Calculated properties

Eu₄Sb₂O [#139]
functional: DFT (r2SCAN)
{001} Wulff area fraction: 36.3 %

Sr₃Ga₂P₄ [#15]
functional: hybrid DFT (HSE06)
enthalpy of formation: -0.99 eV per atom

Sb4Te3Se3 [Cm]
functional: optB86b-vdW
enthalpy of formation: -0.20 eV per atom

rock-salt SnSe (1 1 0) surface
functional: DFT (r2SCAN)
r2SCAN-calculated energy of nondissociative adsorption of CO₂: -0.16 eV

β-NaVO₃ [#62]
functional: DFT (r2SCAN)
atomic volume: 13.7 Å³/atom
lab value: volume 13.85 Å³/atom (diffraction)

LaNi₂In [#51]
functional: DFT (r2SCAN)
G: 29 GPa
tensile modulus: 78 GPa

TlBa₈Cr₇F₄₀ [#1]
functional: r²SCAN+U
remark: the magnetic order is undecided
magnetic moment per atom: 0.05 Bohr magnetons per atom

Cd3TeS2 [Cc]
functional: derived from HSE06, and from the study of doping limits (r²SCAN+rVV10, against HSE06's band edges)
energy span from the hole-doping limit to the electron-doping limit: 2.37 eV

Sr₁₆Sc₇TiW₈O₄₈ [#2]
functional: r²SCAN+U
atomic volume: 12.9 Å³/atom

rhombohedral ErOF
functional: DFT (r2SCAN)
atomic volume: 12.6 Å³/atom

ErY7Ta24N48 [Cm]
functional: r²SCANh
remark: 4f moments left out
magnetic moment per atom: 0.00 Bohr magnetons per atom

Y3Fe2Si3 [Cmcm], interstitial He
functional: DFT (r2SCAN)
change in total cell magnetisation on addition of one helium atom: 0.38 Bohr magnetons

PtSb₇Te₁₆F₄₈ [#1]
functional: r²SCAN+rVV10
magnetic moment per atom: 0.00 Bohr magnetons per atom

CaAlO(BO₃) [#37]
functional: hybrid DFT (HSE06)
magnetic moment per atom: 0.00 Bohr magnetons per atom

Sc₂ZnN (0 0 1) surface [#63]
functional: DFT (r2SCAN)
work function Φ: 3.52 eV

PbSnTe₂ [#166]
functional: hybrid DFT (HSE06)
theoretical smallest direct gap: 0.67 eV

Sc2AsTe [R-3m]
functional: r²SCAN+rVV10
volumetric mass density: 5.35 g cm⁻³
decomposition energy (negative if stable): 39 meV atom⁻¹
cohesion energy: 5.01 eV per atom
N(EF): 0.46 per eV per atom

Lu2CoAl4Si2 [I4/mmm]
functional: DFT (r2SCAN)
atomic volume: 17.1 Å³/atom

chalcopyrite MgGeAs₂, Co-for-Ge substitution (Co(Ge))
functional: r²SCAN, against HSE06's band edges
donor transition level below the conduction band minimum: 1.25 eV
acceptor ionization energy: 0.57 eV
depth of the defect's deepest level from the nearer band edge: 0.66 eV

MgHg₇Zn₂₄Se₃₂ [#8]
functional: HSEsol
bandgap calculated with spin–orbit coupling (SOC): 1.60 eV
volumetric mass density: 6.07 g cm⁻³
decomposition energy (negative if stable): 9 meV atom⁻¹

thiourea (CH₄N₂S) [#62]
functional: r²SCAN+rVV10
theoretical band gap: 3.64 eV

YGa6 [P4/nbm]
functional: DFT (r2SCAN)
volumetric mass density: 6.38 g cm⁻³
decomposition energy (negative if stable): -7 meV atom⁻¹
cohesion energy: 3.37 eV per atom
N(EF): 0.14 per eV per atom

Cu₂Au (101̄0) surface [#164]
functional: DFT (r2SCAN)
surface energy γ: 1.06 J/m²

ordered MgTe₀.₈S₀.₂ (1 0 0) surface [#119]
functional: the study of adsorption in HSE06+D4 (starting from r²SCAN+rVV10's structures)
energy of adsorption of CO from the D4-corrected HSE06 hybrid functional: -0.53 eV